When In3Al2P5 (alloy, P63mc) is measured, the band gap is 2.23 eV (nanostructure, 300 K, photoluminescence). We ran HISS on tetragonal In3Al2P5 (I-4m2, tetragonal) (-2% biaxial strain in the (001) plane) and found that its calculated Eg is 2.3 eV.

When AlZn2SbSO5 (P1) is calculated with hybrid DFT (HSE06), the calculated Eg is 2.4 eV.

When rhombohedral MgZrN2 (R-3m, rhombohedral) (at 15 GPa) is calculated with sX-LDA, the calculated Eg is 1.6 eV.

We ran B1WC on CaAgSb (F-43m) and found that its calculated Eg is 0.7 eV.

When rhombohedral VMoF6 (R-3, rhombohedral) (+2.25% uniaxial strain along [11-20]) is calculated with LDA+U (remark: doubtful: the gap is so narrow that the bands may be crossed or inverted), the calculated Eg is 0.1 eV.

When orthorhombic Ba2SrCaTe4 (Cmmm, orthorhombic) is calculated with r²SCAN+D3(BJ), the calculated Eg is 2.0 eV.

When monoclinic Rb2TlInBr4 (P2/m, monoclinic) is calculated with DFT-PBEsol, the calculated Eg is 2.5 eV.

We ran r²SCAN+SOC on monoclinic TaMo2CN2 (Cm, monoclinic) and found that its calculated Eg is 0.0 eV.

In experiments on LiI (rock salt, Fm-3m), the band gap is 6.1 eV (mostly low-temperature values). When trigonal LiI (P-3m1, trigonal) is calculated with HSE06+D3, the calculated Eg is 5.2 eV.

When orthorhombic Al3PAsSb (C222_1, orthorhombic) is calculated with hybrid DFT (HSE06), the calculated Eg is 1.8 eV.

We ran HSEsol on MgY2HfO6 (R-3) and found that its calculated Eg is 6.1 eV.

When PdNO2Cl6 (Cmmm) (at 1.5 GPa) is calculated with r²SCAN+D3(BJ), the calculated Eg is 0.0 eV.

When monoclinic GeSi3C3Sn (Cm, monoclinic) (+1% biaxial strain in the (010) plane, other dimensions held) is calculated with hybrid DFT (HSE06), the calculated Eg is 0.7 eV.

When tetragonal BeScAlSe4 (I-4, tetragonal) (on the lattice of BeGaAlSe4) is calculated with DFT (r2SCAN), the calculated Eg is 2.6 eV.

When monoclinic Ba2InGa3 (Cm, monoclinic) is calculated with rev-vdW-DF2, the calculated Eg is 0.0 eV.

When monoclinic Ga3AlN3Sb (Cm, monoclinic) (+1.2% biaxial strain in the (001) plane) is calculated with DFT-PBEsol, the calculated Eg is 0.0 eV.

When triclinic Ba2Sr2Ti2Se7S (P1, triclinic) is calculated with hybrid DFT (HSE06), the calculated Eg is 2.7 eV.

We ran HSE06+D3(BJ) on N2Se3O (Cc) and found that its calculated Eg is 2.3 eV.

We ran hybrid DFT (HSE06) on trigonal Pt3Ag2Cu (P-3m1, trigonal) (-1% uniaxial strain along [11-20]) and found that its calculated Eg is 0.0 eV.

We ran TASK on GaAl2NP2 (P3m1) (-0.5% biaxial strain in the (0001) plane) and found that its calculated Eg is 1.4 eV.

We ran optB86b-vdW on tetragonal Ti4CuAl3 (P4/mmm, tetragonal) and found that its calculated Eg is 0.0 eV.

We ran hybrid DFT (HSE06) on tetragonal AgCuGa2Se4 (I-4, tetragonal) (at 6 GPa) and found that its calculated Eg is 1.6 eV.

We ran optPBE-vdW on tetragonal Cu8Al (I4/mmm, tetragonal) and found that its calculated Eg is 0.0 eV.

When BeAl2Te4 (I-4) is calculated with hybrid DFT (HSE06), the calculated Eg is 2.5 eV.

Experiment gives YNbO4 (C2/c) an optical gap of 4.3 eV (luminescence excitation spectrum). We ran B1WC on tetragonal YNbO4 (I4_1/amd, tetragonal) and found that its calculated Eg is 5.5 eV.

When monoclinic Na2HPS4 (Cm, monoclinic) is calculated with optPBE-vdW, the calculated Eg is 2.3 eV.

We ran B1WC on monoclinic Ga3AlN2P2 (Cm, monoclinic) and found that its calculated Eg is 1.0 eV.

In experiments on unstrained AgGaS2 (chalcopyrite, I-42d), the band gap is 2.55 eV. We ran hybrid DFT (HSE06) on tetragonal AgGaS2 (-4.5% biaxial strain in the (001) plane, other dimensions held) and found that its calculated Eg is 2.5 eV.

Measurements on TaRh (phase not stated) find a band gap of 0 eV (a metal, no gap). We ran DFT (r2SCAN) on tetragonal TaRh (P4/mmm, tetragonal) and found that its calculated Eg is 0.0 eV.

We ran DFT-PBEsol on monoclinic RbTlCuAuI4 (C2, monoclinic) (+1% uniaxial strain along [100]) and found that its calculated Eg is 2.2 eV.

We ran HISS on monoclinic AsTe2 (C2/m, monoclinic) and found that its calculated Eg is 0.0 eV.

We ran HSEsol on orthorhombic ScSi2 (Cmcm, orthorhombic) (on the lattice of ScGe2) and found that its calculated Eg is 0.0 eV.